Simulation summary

When Br1 Na1 O3(001) (P213) (film thickness 13.3 Å) is calculated with HSE06@PBE, the EA is 1.71 eV. When a sheet of epsilon-InSe (P-6m2) (1 layer) is calculated with HSE06@PBE, the EA is 4.13 eV. As measured, InSe (layered, R3m) has an electron affinity of 4.45 eV (few layers).